Calculated properties

formula; space group; case; method; remark; result; measured
rhombohedral arsenic triselenide; R-3m, #166; two-dimensional structure, layer count 2; HSE06; -; conduction band minimum below the vacuum level 4.51 eV; -
cementite (Fe3C); Pnma; -; SevenNet-0 (machine-learned potential); -; mean atomic volume 9.5 Å³ per atom; volume = 9.68 Å³/atom (220 K, diffraction)
rhombohedral Au2CuSn3(11-20); R-3c, #167; 3.7 Å slab; PBEsol; -; work function Φ 4.37 eV; -
rhombohedral PbCdTe2(11-20); R-3m, #166; 4.5 Å slab; PBE; -; "average nearest-neighbor distance ⟨d_NN⟩ 2.870 Å; height difference between the highest and lowest nuclei in the film 2.500 Å; shortest interatomic distance 2.821 Å"; -
Co3Pd2; I4/mmm; (110) surface, 7.4 Å film; MACE-MPA-0 (machine-learned potential); -; surface energy σ 1.79 J m-2; -
monoclinic GaAl3As4; Cc, #9; -; r²SCAN; -; harmonic mean of the directional hole effective masses 0.228 m_e; -
triclinic silica; P-1, #2; neutral missing Si atom (v_Si) (site 1 of 2), supercell size: 36 atoms; LAK; -; net spin magnetization integrated over the cell 4 Bohr magnetons; -
monoclinic NbMo2S6; Cm, #8; -; optB88-vdW; doubtful; electronic DOS in a window of about ±0.4 eV centered on the Fermi energy 0.353 states/eV per atom; -
spinel MgRh2O4; -; Mg-site Au (Au_Mg), substitution level 1/8; r²SCAN; -; substitution energy 6.64 eV; -
MnP-type NiSi; Pnma; (001) surface, 11.0 Å film; PBEsol; -; "average nearest-neighbor distance ⟨d_NN⟩ 2.258 Å; height difference between the highest and lowest nuclei in the film 9.565 Å; shortest interatomic distance 2.222 Å"; -
monoclinic Sn3SSe5; Cm, #8; -; MACE-MPA-0+D3(BJ) (machine-learned potential); -; B_0 28 GPa; -
MgZnO2; Pmmn; -; r²SCAN; -; "a-axis lattice constant 2.999 Å; lattice parameter b 4.234 Å; unit-cell edge length c 11.99 Å"; -
rhombohedral Hg5Se2Te3; R3m, #160; -; PET-OMAD-S (machine-learned potential); -; minimum optical phonon frequency ω_min at the Γ point (imaginary modes negative) 13.94 cm^-1; -
orthorhombic PbCdS2; Pmn2_1, #31; Pb-site Bi (Bi_Pb), doped with 12.5% bismuth; PBEsol; -; "a-axis lattice constant 3.878 Å; lattice parameter b 7.119 Å; unit-cell edge length c 6.803 Å; average distance from the dopant site to its 6 nearest neighbors 2.857 Å; relative variation of the volume per atom -0.626 %"; -
dhcp aluminum(10-10); P6_3/mmc, #194; 9.9 Å slab; EAM (force field); -; surface energy σ 0.96 J m-2; Al (Fm-3m): mean surface energy = 0.98 J/m² (solid-vapor surface)
orthorhombic Sn2WMoS8; Pmm2, #25; Sn-site Sb (Sb_Sn) (site 1 of 2), substitution level 1/4; PET-OMat-S (machine-learned potential); doubtful: it includes the strain energy of another functional's geometry; substitution energy 0.34 eV; -
Sc2BiAlO6; R-3; -; PBE; -; Debye temperature (elastic) 505.7 K; -
gamma-gallium selenide; R3m, #160; two-dimensional structure, layer count 2; r²SCAN+D3(BJ); -; conduction band minimum below the vacuum level 3.66 eV; GaSe (phase not stated): electron affinity = 3.35 eV
cubic TaAg4W3; Im-3m, #229; -; EAM (force field); -; "G_H 79.19 GPa; Hill-averaged Young's modulus 215.0 GPa; C11 306.1 GPa; C12 225.0 GPa; C44 123.7 GPa; highest Γ-point phonon frequency of the simulation cell 222.5 cm^-1"; -
Nb3NiZn; I4mm; -; PBE; without LO-TO splitting; maximum zone-center phonon frequency (no LO-TO splitting) 246 cm^-1; -
trigonal HfTi2N3; P-3m1, #164; N-site Cl (Cl_N) (next to 6 Ti), substitution level 1/12; r²SCAN+rVV10+SOC; -; substitution energy 3.41 eV; -
FeMoSi2; -; (001) film, about 9 Å thick (on the ordered crystal's own axes), with Cr for the outermost Mo; r²SCAN; -; theoretical band gap E_g 0.00 eV; -
2H-niobium disulfide; P6_3/mmc, #194; two-dimensional structure, layer count 3; PBE+D3(BJ); -; "average nearest-neighbor distance ⟨d_NN⟩ 2.467 Å; thickness t measured between outermost atomic centres 15.11 Å; mean spacing of neighbouring layers 5.987 Å"; -
LuScGe2O7; C2; -; MACE-MPA-0 (machine-learned potential); -; "G_H 51.26 GPa; Hill-averaged Young's modulus 137.1 GPa; highest Γ-point phonon frequency of the simulation cell 876.4 cm^-1"; -
monoclinic W2S3Se; Pm, #6; two-dimensional structure, layer count 2; HSE06@PBE; doubtful; conduction band minimum below the vacuum level 3.47 eV; -
trigonal YCuZnP2; P3m1, #156; neutral missing P atom (v_P) (next to 1 Cu and 3 Zn), relative to the pure elements, supercell of 30 atoms; LDA; doubtful: it includes the strain energy of another functional's geometry; energy of formation 3.06 eV; -
orthorhombic Co4HfZrSi4; Cmmm, #65; -; SCAN; -; theoretical band gap E_g 0.00 eV; -
orthorhombic WMo2ReS8; Imm2, #44; -; PBE+D3(BJ); -; electronic DOS in a window of about ±0.4 eV centered on the Fermi energy 0.236 states/eV per atom; -
FeB-type TiSi; Pnma; (010) surface, 7.3 Å film; PET-OMat-S (machine-learned potential); -; surface energy σ 1.87 J m-2; -
hexagonal KSnAs(10-10); P6_3mc, #186; 3.6 Å slab; PBEsol; -; IP 4.32 eV; -
trigonal InGaSSe; P3m1, #156; two-dimensional structure, layer count 4; HSE06@PBE; doubtful; conduction band minimum below the vacuum level 4.58 eV; -
rhombohedral Cs3RbBr2I2; R-3m, #166; -; PET-MAD-S 1.6 (machine-learned potential); -; formation energy from the elements -2.00 eV per atom; -